We ran DFT (r2SCAN) on cubic BaTiO3 [Pm-3m] (+1.5% biaxial strain in the (110) plane) and found that its calculated min. direct gap is 2.232 eV. In the lab, unstrained BaTiO3 (Pm-3m) shows a band gap of 3.41 eV (thermal gap from high-temperature equilibrium conductivity (above 600 C), conductivity minimum vs PO2).
When In1 N8 Sc6 Y1 [C2/m, no. 12] is calculated with SevenNet-0 (machine-learned potential), the lowest Γ-point phonon frequency excluding acoustic modes (imaginary reported as negative) is 125.0 cm-1.
When sulphur [P3121, no. 152] (P = 1.5 GPa) is calculated with PBE+D4, the calculated E_g is 1.40 eV. As measured, S (Fddd) at ambient pressure has a band gap of 2.6 eV (300 K).
We ran DFT (PBEsol) on a sheet of AlI3 (+2% biaxial strain in its plane) and found that its CBM depth below vacuum is 3.83 eV.
We ran DFT (PBEsol) on ordered CdS0.75Se0.25 [P3m1, no. 156] and found that its atomic volume is 25.6 A^3/atom.
We ran DFT (PBEsol) on VO2 [I4/mmm] (+0.5% biaxial strain in the (100) plane) and found that its electronic DOS in a window of about ±0.4 eV centered on the Fermi energy is 0.511 states/eV per atom, its DOS spin polarization near E_F is 45.21 %, its largest on-site spin moment is 0.711 μ_B, its strain energy is 0.131 meV per atom and its avg. in-plane stress (+ = tension) is 0.208 GPa.
When ordered W0.5Mo0.5Se2 [P-6m2, no. 187] (+0.75% isotropic strain within the (0001) plane) is calculated with PBE+D3(BJ) (remark: without LO-TO splitting), the ω_max(Γ) is 347 cm-1.
We ran PET-OMAD-S (machine-learned potential) on Mo6 Ta1 W1 [Pm, no. 6] (-0.5% isotropic strain within the (001) plane) and found that its strain energy is 0.895 meV per atom and its avg. in-plane stress (+ = tension) is -1.806 GPa.
We ran RPBE on yttrium dodecaboride [Fm-3m, no. 225] and found that its atomic volume is 8.1 A^3/atom. When it is measured, the volume is 8.11 Å³/atom (diffraction).
When ordered Ge0.25Si0.75C [P3m1, no. 156] is calculated with LAK, the calculated min. direct gap is 4.166 eV.
We ran MACE-MPA-0 (machine-learned potential) on Pt7 Si8 Zr1 [Pm, no. 6] and found that its lowest Γ-point phonon frequency excluding acoustic modes (imaginary reported as negative) is 31.48 cm-1.
When Fe1 Ni3 [C2/m, no. 12] is calculated with PW91, the electronic DOS in a window of about ±0.2 eV centered on the Fermi energy is 1.210 states/eV per atom, the average Fermi velocity is 2.534 10⁵ m/s, the DOS spin polarization near E_F is -72.91 % and the largest on-site spin moment is 2.736 μ_B. Experimentally, Fe1 Ni3 (Cu3Au type (L1_2), Pm-3m) has an ordered moment of 2.97 μB (for Fe, 298 K, neutron diffraction and magnetization).
We ran PBE+D3(BJ) on S1 Se3 Ta1 W1 [P3m1, no. 156] (+2.25% isotropic strain within the (0001) plane) and found that its strain along the (0001) plane normal is -0.656 %.
We ran PET-OMat-S (machine-learned potential) on Mn3Cu3ZnAl5 [P4mm] (-1.6% uniaxial strain along [100]) and found that its strain energy is 1.637 meV per atom and its tension-positive uniaxial stress is -2.533 GPa.
When Mg3ZnSe4 [Cmmm] is calculated with HSE06@PBE, the calculated min. direct gap is 1.513 eV.
When rutile titania [P42/mnm, no. 136] is calculated with DFT (r2SCAN), the calculated E_g is 2.24 eV. Experiment gives it a band gap of 3.0 eV (rutile, direct).